* CdMnIn2F6 in Fm-3m, on the lattice of In2MnZnF6: rev-vdW-DF2 magnetic moment 0.50 μB per atom
* BaSrLaRuO6 in R3, -1.5% uniaxial strain along [11-20]: rev-vdW-DF2 (remark: not the ground state) magnetic moment 0.30 μB per atom
* Pt6VTa in Cmmm: AM05 magnetic moment 0.08 μB per atom
* Co4NiNb in F-43m, on the lattice of NbRhCo4: DFT-PBEsol magnetic moment 0.73 μB per atom
* Zn3Co in I4/mmm, on the lattice of CoPt3: DFT-HSE06 magnetic moment 0.46 μB per atom
* Pt2CoHf in P4/mmm: DFT-HSE06 magnetic moment 0.33 μB per atom
* ordered MoIn0.5Ga0.5O4 in Imm2: rVV10 magnetic moment 0.16 μB per atom
* Cu3Au-type Ni3Pt, +1% biaxial strain in the (110) plane: MGGAC magnetic moment 0.72 μB per atom; vs observed: unstrained Ni3Pt (Cu3Au type, Pm-3m): saturation moment per atom 0.415 μB (0 K, ordered state)
* CuCl3 in C2/m, -3.6% uniaxial strain along [001], other dimensions held: EV93 magnetic moment 0.00 μB per atom
* AuNi in P4/nmm, at 4 GPa: r2SCAN+rVV10 magnetic moment 0.31 μB per atom
* CuSeO3 in P-1, at 2 GPa: r2SCAN+D4 (remark: not the ground state) magnetic moment 0.20 μB per atom; vs observed: CuSeO3 (Pnma) at ambient pressure: saturation moment per atom 0.14 μB (powder, magnetometry)
* SnIrCoMn in Pmmm: optB88-vdW magnetic moment 1.14 μB per atom
* PtCo2 in P-3m1: DFT-r2SCAN magnetic moment 1.34 μB per atom
* BaSrFeTaO6 in F-43m: AK13 (remark: not the ground state) magnetic moment 0.50 μB per atom
* MnHgBeSe3 in Imm2: DFT (LDA) (remark: not the ground state) magnetic moment 0.83 μB per atom
* ilmenite TiNiO3, -1.5% uniaxial strain along [0001], other dimensions held: r2SCAN+rVV10 (remark: not the ground state) magnetic moment 0.40 μB per atom; vs observed: unstrained TiNiO3 (R-3): saturation moment per atom 0.446 μB (in a saturating field, 1.5 K, pulsed-field magnetisation)
* VCo in Pm-3m: DFT (LDA) magnetic moment 0.82 μB per atom
* MoNa2Br6 in R-3: SOGGA magnetic moment 0.22 μB per atom
* NiPt2W in I-4m2, on the lattice of TaPt2Ni: N12 magnetic moment 0.00 μB per atom
* NiMgO2 in Pmmm, -4.5% uniaxial strain along [001]: TASK magnetic moment 0.00 μB per atom
* NiSr in P63/mmc, on the lattice of BaNi: HSE03 magnetic moment 0.25 μB per atom
* Rh3NiGa2 in P-3m1: DFT-HSE06 magnetic moment 0.31 μB per atom
* MnLaSbO6 in P312, -3% biaxial strain in the (10-10) plane: DFT-HSE06 magnetic moment 0.33 μB per atom
* FeGe2 in I4/mcm: AM05 magnetic moment 0.40 μB per atom
* NiPSe3 in C2/m, +2.4% biaxial strain in the (001) plane: DFT-HSE06 (remark: not the ground state) magnetic moment 0.40 μB per atom
* MoTeS4 in P2/m: PBEsol+SOC magnetic moment 0.00 μB per atom
* PdVSi in P63/mmc: TM magnetic moment 0.14 μB per atom
* VBa2S2Se2 in I4/mmm: DFT-r2SCAN magnetic moment 0.14 μB per atom
* FeInB2O6 in R-3, +2% uniaxial strain along [11-20], other dimensions held: DFT-HSE06 (remark: not the ground state) magnetic moment 0.50 μB per atom
* LiFeF6 in R-3, +5.4% shear strain between [0001] and [11-20]: DFT-HSE06 magnetic moment 0.38 μB per atom
* Au4MnHf in C2/m: r2SCAN+rVV10 magnetic moment 0.73 μB per atom
* PtFe5 in Cmmm: rev-vdW-DF2 magnetic moment 2.30 μB per atom